{"formula": "2H-tungsten ditelluride", "sg": "P6_3/mmc", "observed": "WTe2 (Pmn21): density 9.43 g/cm³", "xc": "rev-vdW-DF2", "ρ_calc [g/cc]": 9.544, "mean nearest-neighbour distance [Å]": 2.737, "a-axis lattice constant [Å]": 3.536, "average W-site bond length (6 nearest neighbors) [Å]": 2.737}
{"formula": "tetragonal BaMnSb2", "sg": "I4/mmm", "observed": "ordered moment 3.95 μB (for Mn, at 4 K, by neutron diffraction, on a single crystal)", "xc": "RPBE", "largest on-site spin moment [μB]": 3.798}
{"formula": "rhombohedral PbSnI6", "sg": "R3", "case": "ε = -2.4% along [11-20], all other strain components zero", "xc": "r2SCAN+D3(BJ)", "mh* (harmonic average over directions) [mₑ]": 0.968, "elastic strain energy [meV per atom]": 1.720, "applied uniaxial stress (σ > 0 for tension) [GPa]": -0.534}
{"formula": "Cu2ScGaO4", "sg": "P-3m1", "xc": "PBE", "incompressibility [GPa]": 138}